Simulation summary

Q: What does DFT-r2SCAN give for As$_{2}$SeSiZn$_{2}$ (I$\bar{4}$m2) (temperature: 300)?
A: The lattice thermal conductivity along c at 300 K by the Boltzmann equation in r2SCAN is 11.84 W/(m K).

Q: What does DFT-r2SCAN give for Ag$_{4}$AsPS$_{6}$ (Cm)?
A: The magnetic moment is 0.00 μB/atom.

Task: estimate the DFT-r2SCAN result for RhTeY (F$\bar{4}$3m).
Answer: volume 22.9 Å³/atom

In the lab, Ga2GeN4Zn (alloy, P63mc) shows a band gap of 3.02 eV.
Q: What does DD-r²SCANH with spin-orbit coupling give for Ga$_{2}$GeN$_{4}$Zn (Pmn2$_{1}$)?
A: The computed band gap is 3.69 eV.

When Mg2GeO4 (spinel, Fd-3m) is measured, the shear modulus is 110 GPa (single crystal, 298 K).
Q: What does DFT-r2SCAN give for magnesium orthogermanate (I$\bar{4}$2d)?
A: The shear modulus is 40 GPa and the Young's modulus is 106 GPa.

Q: What does DFT-r2SCAN give for Bi$_{3}$LuO$_{6}$ (P2$_{1}$/c)?
A: The volume is 15.3 Å³/atom.

Q: What does DFT-HSE06 give for Li4Al3Ti3Nb5O25 (Cm)?
A: The computed least direct gap is 3.22 eV.

Task: estimate the r²SCAN+rVV10 result for barium diselenide (C222$_{1}$) (temperature: 300).
Answer: lattice thermal conductivity along c at 300 K by the Boltzmann equation in r2SCAN 1.65 W/(m K)

Task: estimate the r²SCAN+rVV10 result for barium orthotellurate (I4$_{1}$/a).
Answer: bulk modulus 98 GPa

Task: estimate the DFT-r2SCAN result for As$_{6}$GaLiSi$_{5}$ (P31m).
Answer: density 3.70 g/cm³, energy above competing phases 40 meV/atom and cohesive energy 3.67 eV/atom

Q: What does DFT-r2SCAN give for Er2O2(SO4) (C2/c) (remark: 4f moments left out)?
A: The magnetic moment is 0.00 μB/atom.

Q: What does r²SCAN+rVV10 give for zirconium triselenide (P2$_{1}$/m)?
A: The magnetic moment is 0.00 μB/atom.

Task: estimate the r²SCAN+U result for TaVO4 (Cmmm).
Answer: largest atomic moment 1.54 μB, magnetisation 0.00 T and lead of parallel spins over the best other order -6 meV per magnetic atom

Q: What does DFT-r2SCAN give for the (001) surface plane of ordered Hf$_{0.5}$Zr$_{0.5}$Al$_{3}$ (I4/mmm)?
A: The surface energy is 1.70 J/m2.

Task: estimate the DFT-r2SCAN result for FeNi3B2 (Fmm2).
Answer: volume 8.7 Å³/atom

Task: estimate the r²SCAN, for the best-conducting or the mean polarisation result for SrPd2Al2 (I4/mmm) (remark: above a zero of ε1 at 4.27 eV that is too damped to count).
Answer: energy of the lowest plasmon for the best-conducting or the mean polarisation 12.86 eV